Benchmark for calomel (HgCl)

Formation energy: lab: -265 kJ/mol for Hg2Cl2, or -0.687 eV/atom (formation enthalpy, 298 K) | calculated: DFT-HSE06 -0.67 eV/atom; PET-OMATPES (a learned potential that was trained on r2SCAN), at its own relaxed structure and not DFT's -0.679 eV/atom; r2SCAN+D3 -0.739 eV/atom; vdW-DF3-opt2 -0.658 eV/atom; r2SCAN, corrected for spin-orbit coupling -0.705 eV/atom; MS2 -0.566 eV/atom; DFT-PBE -0.59 eV/atom; PBE0 -0.674 eV/atom; DFT-PBEsol -0.581 eV/atom; DFT (LDA) -0.659 eV/atom; DFT-r2SCAN -0.711 eV/atom; r2SCAN+rVV10 -0.738 eV/atom; PBEsol+D3(BJ) -0.628 eV/atom; PET-MAD (a learned potential that was trained on r2SCAN), at its own relaxed structure and not DFT's -0.712 eV/atom
C12: lab: 17.2 GPa (calomel, single crystal, 293 K) | calculated: r2SCAN+rVV10 24.09 GPa; rev-vdW-DF2 17.59 GPa; DFT (LDA) 28.56 GPa
Density: lab: 7.15 g/cm³ (298 K); 7.19 g/cm³ (calomel, 293 K) | calculated: r2SCAN+D4 7.14 g/cm³; r2SCAN+D3 7.2 g/cm³; r2SCAN+D3(BJ) 7.193 g/cm³; HSE06+D3 6.808 g/cm³; r2SCAN+rVV10 7.32 g/cm³; rev-vdW-DF2 7.04 g/cm³; DFT-r2SCAN 6.94 g/cm³
Cohesive energy: lab: 631.21 kJ/mol for Hg2Cl2, or 1.6355 eV per atom (enthalpy of atomisation at 298 K) | calculated: r2SCAN+rVV10 1.77 eV/atom; RPA, on the r2SCAN+rVV10 structure 1.45 eV/atom; AFQMC, on the r2SCAN+rVV10 structure 1.65 eV/atom; DFT-r2SCAN 1.59 eV/atom
Lattice constant a: lab: 4.45 Å (calomel, tetragonal) | calculated: optB86b-vdW 4.472 Å; DFT-PBEsol 4.447 Å; PBE0 4.701 Å; LAK 4.591 Å; r2SCANh 4.536 Å; DFT-r2SCAN 4.526 Å; HSEsol 4.477 Å; DFT-HSE06 4.724 Å; r2SCAN+D3 4.447 Å; r2SCAN0 4.544 Å; DFT-PBE 4.772 Å; vdW-DF2 4.689 Å; DFT (LDA) 4.287 Å; PBE+D3 4.492 Å
Shear modulus: lab: 6.88 GPa (tetragonal, 298 K, Hill average of single-crystal constants, Brillouin scattering elastic constants); 6.87 GPa (tetragonal, 298 K, Hill average of single-crystal constants, pulse ultrasonic elastic constants) | calculated: DFT-r2SCAN 6.9 GPa; DFT (LDA) 8.91 GPa; rev-vdW-DF2 7.47 GPa
Highest zone-center phonon (calculated without LO-TO splitting): lab: 275 cm⁻¹ (Raman scattering); 279 cm⁻¹ (Raman and infrared spectroscopy); 270 cm⁻¹ (A1g symmetric Hg-Cl stretch, Raman) | calculated: revPBE+D3 260 cm⁻¹; vdW-DF3-opt2 258 cm⁻¹; r2SCAN+D3 268 cm⁻¹; vdW-DF2 233 cm⁻¹; PBE0 287 cm⁻¹; DFT-PBEsol 270 cm⁻¹; DFT (LDA) 269 cm⁻¹; rVV10 244 cm⁻¹; DFT-r2SCAN 270 cm⁻¹; BLYP 268 cm⁻¹; r2SCAN+D4 268 cm⁻¹; DFT-HSE06 287 cm⁻¹; optB86b-vdW 259 cm⁻¹; DFT-PBE 273 cm⁻¹
C33: lab: 80.4 GPa (calomel, single crystal, 293 K); 80.1 GPa (Brillouin scattering) | calculated: rev-vdW-DF2 76.33 GPa; r2SCAN+rVV10 85.98 GPa; DFT (LDA) 85.27 GPa
C13: lab: 15.64 GPa (Brillouin scattering); 15.6 GPa | calculated: r2SCAN+rVV10 21.32 GPa; rev-vdW-DF2 16.26 GPa; DFT (LDA) 27.33 GPa
C11: lab: 18.9 GPa (calomel, single crystal, 293 K); 18.75 GPa (Brillouin scattering) | calculated: rev-vdW-DF2 19.82 GPa; DFT (LDA) 30.87 GPa; r2SCAN+rVV10 24.1 GPa